Simulation summary

[r²SCAN] Cr1 Fe2 Pt1 Ti4 (R3m, #160), at the lattice parameters of Ti₄CrFe₂Ni (remark: doubtful): density of states within about 0.2 eV of the Fermi energy = 0.205 states/eV per atom
[PET-OMAD-S (machine-learned potential)] Mo1 Si4 W1 (Cmmm, #65), -3% biaxial strain parallel to (100) (remark: without LO-TO splitting): ω_max(Γ) = 474 cm⁻¹
[PBE+U] Cs3 Mn2 O4 (Fddd, #70): V/N = 20.7 Å3/atom; vs experiment: Cs3 Mn2 O4 (P21/c): volume = 21.61 Å³/atom (298 K, diffraction)
[GGA-PBEsol] Al11 Ta2 Ti3 (P4mm, #99), +3.6% [100] uniaxial strain: calculated band gap = 0.00 eV